We ran r2SCAN shifted to the HSE06 gap on monoclinic cesium protactinium fluoride (Cs2PaF7) (C2/c) and found that its refractive index at long wavelengths is 1.58, its electronic permittivity is 2.50, its refractive index at 589 nm is 1.60, its birefringence at long wavelengths is 0.032, its birefringence at 589 nm is 0.034 and its Abbe number is 59.
We ran r2SCAN+rVV10 shifted to the HSE06 gap on YZnPS (R-3m) and found that its refractive index at long wavelengths is 2.84, its electronic permittivity is 8.09, its refractive index at 589 nm is 3.15, its birefringence at long wavelengths is 0.153, its birefringence at 589 nm is 0.221 and its onset of direct absorption at 1 per μm is 2.68 eV.
We ran r2SCAN shifted to the HSE06 gap+SOC on tetragonal Rb2PbI2F2 (I4/mmm) and found that its refractive index at long wavelengths is 1.94, its electronic permittivity is 3.76, its refractive index at 589 nm is 2.04, its birefringence at long wavelengths is 0.357, its birefringence at 589 nm is 0.474 and its Abbe number is 11.
We ran r2SCAN+rVV10 shifted to the HSE06 gap on CuN4O10 (P21/m) and found that its refractive index at long wavelengths is 1.85, its electronic permittivity is 3.44, its refractive index at 589 nm is 1.94, its birefringence at long wavelengths is 0.168, its birefringence at 589 nm is 0.241 and its Abbe number is 12.
We ran r2SCAN+rVV10 shifted to the HSE06 gap on triclinic cesium lithium copper bromide (CsLiCuBr4) (P-1) and found that its refractive index at long wavelengths is 1.88, its electronic permittivity is 3.55, its refractive index at 589 nm is 2.23, its birefringence at long wavelengths is 0.079, its birefringence at 589 nm is 0.189 and its onset of direct absorption at 1 per μm is 2.14 eV.
We ran r2SCAN shifted to the HSE06 gap on orthorhombic CuInSeS (I212121) and found that its refractive index at long wavelengths is 2.89, its electronic permittivity is 8.36, its refractive index at 589 nm is 3.00, its birefringence at long wavelengths is 0.067, its birefringence at 589 nm is 0.095 and its onset of direct absorption at 1 per μm is 1.02 eV.
When triclinic cerium silver zinc fluoride (CeAg2ZnF8) (P-1) is calculated with r2SCAN shifted to the HSE06 gap, the refractive index at long wavelengths is 1.86, the electronic permittivity is 3.47, the refractive index at 589 nm is 2.22, the birefringence at long wavelengths is 0.183, the birefringence at 589 nm is 0.629 and the onset of direct absorption at 1 per μm is 1.98 eV.
We ran r2SCAN+rVV10 shifted to the HSE06 gap on monoclinic EuGe2I6 (C2/m) and found that its refractive index at long wavelengths is 2.28, its electronic permittivity is 5.21, its refractive index at 589 nm is 2.40, its birefringence at long wavelengths is 0.107, its birefringence at 589 nm is 0.150 and its onset of direct absorption at 1 per μm is 2.69 eV.
When orthorhombic Fe2O(BO3) (Pmc21) is calculated with r2SCAN+U shifted to the HSE06 gap, the refractive index at long wavelengths is 2.46, the electronic permittivity is 6.03, the refractive index at 589 nm is 1.88, the birefringence at long wavelengths is 0.848, the birefringence at 589 nm is 0.755 and the onset of direct absorption at 1 per μm is 0.77 eV.
When Rb6Si10O23 (P-62m) is calculated with r2SCAN shifted to the HSE06 gap, the refractive index at long wavelengths is 1.51, the electronic permittivity is 2.29, the refractive index at 589 nm is 1.52, the birefringence at long wavelengths is 0.010, the birefringence at 589 nm is 0.010 and the Abbe number is 72.
When monoclinic C6H4BO2Cl (C2/c) is calculated with r2SCAN+rVV10 shifted to the HSE06 gap, the refractive index at long wavelengths is 1.77, the electronic permittivity is 3.12, the refractive index at 589 nm is 1.81, the birefringence at long wavelengths is 0.419, the birefringence at 589 nm is 0.466 and the Abbe number is 25.
When hexagonal Ba3Sr4(BO3)3F5 (P63mc) is calculated with r2SCAN shifted to the HSE06 gap, the refractive index at long wavelengths is 1.67, the electronic permittivity is 2.79, the refractive index at 589 nm is 1.68, the birefringence at long wavelengths is 0.025, the birefringence at 589 nm is 0.027 and the Abbe number is 66.
We ran r2SCAN shifted to the HSE06 gap on triclinic lithium osmium oxide (Li7OsO6) (P1) and found that its refractive index at long wavelengths is 1.94, its electronic permittivity is 3.77, its refractive index at 589 nm is 2.02, its birefringence at long wavelengths is 0.051, its birefringence at 589 nm is 0.077 and its Abbe number is 13.
When cubic GaTi4Se4S4 (F-43m) is calculated with r2SCAN shifted to the HSE06 gap, the refractive index at long wavelengths is 3.36, the electronic permittivity is 11.3, the refractive index at 589 nm is 3.31, the onset of direct absorption at 1 per μm is 1.26 eV, the computed onset above band gap is 0.34 eV and the onset of direct absorption at 10 per μm is 1.36 eV.
We ran r2SCAN+rVV10 shifted to the HSE06 gap on monoclinic Li(NH3)2Cl (C2/c) and found that its refractive index at long wavelengths is 1.53, its electronic permittivity is 2.33, its refractive index at 589 nm is 1.54, its birefringence at long wavelengths is 0.017, its birefringence at 589 nm is 0.016 and its Abbe number is 48.
We ran r2SCAN shifted to the HSE06 gap on BaIrH5 (Pna21) and found that its refractive index at long wavelengths is 2.22, its electronic permittivity is 4.91, its refractive index at 589 nm is 2.31, its birefringence at long wavelengths is 0.069, its birefringence at 589 nm is 0.086 and its Abbe number is 18.
We ran r2SCAN shifted to the HSE06 gap+SOC on SrBi2SnO6 (R3) and found that its refractive index at long wavelengths is 2.27, its electronic permittivity is 5.13, its refractive index at 589 nm is 2.38, its birefringence at long wavelengths is 0.064, its birefringence at 589 nm is 0.086 and its Abbe number is 13.
We ran r2SCAN shifted to the HSE06 gap+SOC on hexagonal lead selenide (PbSe) (P63/mmc) and found that its refractive index at long wavelengths is 3.51, its electronic permittivity is 12.4, its refractive index at 589 nm is 4.22, its birefringence at long wavelengths is 0.876, its birefringence at 589 nm is 1.697 and its onset of direct absorption at 1 per μm is 0.87 eV. Measurements on PbSe (Fm-3m) find a refractive index of 4.59 (at 3000 nm, average of several specimens, reflection) and an electronic permittivity of 22.9.
When BiOF (Pnma) is calculated with r2SCAN shifted to the HSE06 gap+SOC, the refractive index at long wavelengths is 2.21, the electronic permittivity is 4.88, the refractive index at 589 nm is 2.29, the birefringence at long wavelengths is 0.128, the birefringence at 589 nm is 0.138 and the Abbe number is 22. In the lab, BiOF (zavaritskite, P4/nmm) shows a refractive index of 2.213 (at 589 nm).
We ran r2SCAN shifted to the HSE06 gap on triclinic ordered Ge0.1875Si0.8125 (P1) and found that its refractive index at long wavelengths is 3.39, its electronic permittivity is 11.5, its refractive index at 589 nm is 3.86, its birefringence at long wavelengths is 0.001, its birefringence at 589 nm is 0.007 and its onset of direct absorption at 1 per μm is 2.63 eV.
We ran r2SCAN+rVV10 shifted to the HSE06 gap on CaThBr6 (Pmma) and found that its refractive index at long wavelengths is 2.07, its electronic permittivity is 4.31, its refractive index at 589 nm is 2.14, its birefringence at long wavelengths is 0.075, its birefringence at 589 nm is 0.083 and its Abbe number is 21.
We ran r2SCAN shifted to the HSE06 gap on orthorhombic barium copper fluoride (BaCuF5) (Immm) and found that its refractive index at long wavelengths is 1.69, its electronic permittivity is 2.87, its refractive index at 589 nm is 1.74, its birefringence at long wavelengths is 0.297, its birefringence at 589 nm is 0.355 and its onset of direct absorption at 1 per μm is 3.74 eV.
We ran r2SCAN+rVV10 shifted to the HSE06 gap on monoclinic erbium bismuth chloride (ErBiCl6) (C2) and found that its refractive index at long wavelengths is 1.91, its electronic permittivity is 3.64, its refractive index at 589 nm is 1.96, its birefringence at long wavelengths is 0.062, its birefringence at 589 nm is 0.069 and its Abbe number is 24.
When C9H7ClN2 (P-1) is calculated with r2SCAN+rVV10 shifted to the HSE06 gap, the refractive index at long wavelengths is 1.90, the electronic permittivity is 3.62, the refractive index at 589 nm is 1.98, the birefringence at long wavelengths is 0.672, the birefringence at 589 nm is 0.799 and the Abbe number is 14.
We ran r2SCAN+rVV10 shifted to the HSE06 gap on C6H4BrCu2N5 (Cc) and found that its refractive index at long wavelengths is 2.06, its electronic permittivity is 4.23, its refractive index at 589 nm is 2.20, its birefringence at long wavelengths is 0.464, its birefringence at 589 nm is 0.620 and its onset of direct absorption at 1 per μm is 2.57 eV.
When triclinic C2H5KN3O4PS (P-1) is calculated with r2SCAN+rVV10 shifted to the HSE06 gap, the refractive index at long wavelengths is 1.67, the electronic permittivity is 2.80, the refractive index at 589 nm is 1.70, the birefringence at long wavelengths is 0.221, the birefringence at 589 nm is 0.237 and the Abbe number is 41.
When cubic potassium lead sulfide (K2Pb2S3) (I213) is calculated with r2SCAN shifted to the HSE06 gap+SOC, the refractive index at long wavelengths is 2.60, the electronic permittivity is 6.77, the refractive index at 589 nm is 3.12, the onset of direct absorption at 1 per μm is 1.63 eV, the computed onset above band gap is 0.10 eV and the onset of direct absorption at 10 per μm is 2.13 eV.
We ran r2SCAN shifted to the HSE06 gap on triclinic KAg2GeF8 (P-1) and found that its refractive index at long wavelengths is 1.88, its electronic permittivity is 3.53, its birefringence at long wavelengths is 0.860, its birefringence at 589 nm is 0.907, its onset of direct absorption at 1 per μm is 1.39 eV and its computed onset above band gap is 0.00 eV.
We ran r2SCAN shifted to the HSE06 gap on orthorhombic InPO4 (Pnma) and found that its refractive index at long wavelengths is 1.70, its electronic permittivity is 2.88, its refractive index at 589 nm is 1.71, its birefringence at long wavelengths is 0.034, its birefringence at 589 nm is 0.035 and its Abbe number is 62. In experiments on InPO4 (orthorhombic, Cmcm), the refractive index is 1.618 (middle principal value).
We ran r2SCAN+U shifted to the HSE06 gap on triclinic iron vanadium oxide (FeV2O6) (P1) and found that its refractive index at long wavelengths is 2.19, its electronic permittivity is 4.79, its refractive index at 589 nm is 1.90, its birefringence at long wavelengths is 0.105, its birefringence at 589 nm is 0.446 and its onset of direct absorption at 1 per μm is 1.46 eV.
When monoclinic potassium lead chloride (K2Pb3Cl8) (C2/m) is calculated with r2SCAN shifted to the HSE06 gap+SOC, the refractive index at long wavelengths is 1.84, the electronic permittivity is 3.38, the refractive index at 589 nm is 1.90, the birefringence at long wavelengths is 0.023, the birefringence at 589 nm is 0.027 and the Abbe number is 19.
When monoclinic RbMnICl2 (P21/m) is calculated with r2SCAN+U+rVV10 shifted to the HSE06 gap, the refractive index at long wavelengths is 1.74, the electronic permittivity is 3.02, the refractive index at 589 nm is 1.77, the birefringence at long wavelengths is 0.055, the birefringence at 589 nm is 0.063 and the Abbe number is 31.